Formula	Symmetry	System	Functional	Result	experimental value
Heusler Ru$_2$TiSn	Fm-3m, no. 225	-	r²SCANh	calculated band gap 0.6 eV	-
Rb$_2$CuInCl$_6$	Fm-3m, no. 225	-	r²SCAN	net moment 0.0 μB/atom	-
K$_3$CrF$_6$	Fm-3m, no. 225	-	r²SCAN+U	energy of formation -3.1 eV/atom	K3CrF6 (phase not stated): formation enthalpy = -2977 kJ/mol
lithium magnesium orthosilicate	P2/m, no. 10	-	r²SCAN	volume 8 Å³/atom	Li2MgSiO4 (P21/c): volume = 10.51 Å³/atom (diffraction)
MnCo$_2$B	Pnma, no. 62	transition: Curie	PBE force theorem, mean field	mean-field Curie temperature by the force theorem 1125 K	-
Cr$_5$Ga$_3$	I4/mcm, no. 140	-	r²SCAN	net moment 0.0 μB/atom	-
CaLaON	P2$_1$/c, no. 14	-	GGA-PBE	calculated band gap 1.2 eV	-
Ac2AgCd	Fm-3m	-	anisotropic Eliashberg theory in PBEsol	superconducting temperature by anisotropic Eliashberg theory 2.6 K	-
Cu$_2$MnO$_4$	Imma, no. 74	-	r²SCAN+U	density 5.79 g/cm³; energy above competing phases 16 meV/atom; states at Fermi level 0.15 per eV per atom	-
Fe$_9$Co$_4$Si$_3$	R-3m, no. 166	-	r²SCAN	energy of formation -0.3 eV/atom	-
dilithium metasilicate	Cc, no. 9	-	HSE	calculated band gap 7.1 eV	-
La$_3$Au$_3$Sb$_4$	I-43d, no. 220	-	HSE	calculated band gap 0.9 eV	band gap = 0.15 eV (polycrystal, optical reflectivity)
LiMnF4	P21/c	-	r²SCAN	spin polarisation of a current along its best direction 0.0 %; largest altermagnetic splitting 0.00 eV; mean altermagnetic splitting 0.000 eV; lead of the best altermagnetic order over the best other -0.3 meV per magnetic atom	-
Ag$_2$AuTl$_2$In$_4$	I4/mmm, no. 139	-	r²SCAN	net moment 0.0 μB/atom	-
strontium tellurite	R3m, no. 160	-	r²SCAN	density 4.77 g/cm³; energy above competing phases 201 meV/atom; cohesive energy 4.42 eV/atom	SrTeO3 (phase not stated): density = 4.82 g/cm³
tribasic barium phosphate	R-3m, no. 166	-	r²SCAN	density 5.22 g/cm³; energy above competing phases -144 meV/atom; cohesive energy 5.89 eV/atom	density = 5.25 g/cm³
CrTeBr	Pmmn, no. 59	-	r²SCAN+rVV10	density 5.44 g/cm³; energy above competing phases 27 meV/atom; cohesive energy 3.29 eV/atom; states at Fermi level 0.17 per eV per atom	-
CaPt	Pm-3m	-	r²SCAN	density 9.39 g/cm³; energy above competing phases 50 meV/atom; cohesive energy 4.80 eV/atom; states at Fermi level 0.24 per eV per atom	-
ZrSb	P6$_3$/mmc, no. 194	non-spin-polarized	r²SCAN	energy of formation -0.8 eV/atom	-
CsNdRu4As4	P4/mmm	-	GGA-PBEsol	density 7.82 g/cm³; states at Fermi level 0.45 per eV per atom	-
Ta2S4I	P-3m1	-	r²SCAN+rVV10	volume 22 Å³/atom	-
selenious anhydride	Ama2, no. 40	non-spin-polarized	r²SCAN+rVV10	density 4.10 g/cm³; cohesive energy 3.52 eV/atom	SeO2 (downeyite, P42/mbc): density = 4.161 g/cm³ (X-ray)
Co$_5$O$_8$H$_2$	P2/m, no. 10	-	r²SCAN+U	largest atomic moment 2.58 μB; magnetisation 0.00 T; lead of parallel spins over the best other order -16 meV per magnetic atom	-
K$_2$Mg$_2$W$_2$O$_9$	P321, no. 150	-	r²SCAN+rVV10	density 5.31 g/cm³; energy above competing phases 23 meV/atom; cohesive energy 5.77 eV/atom	-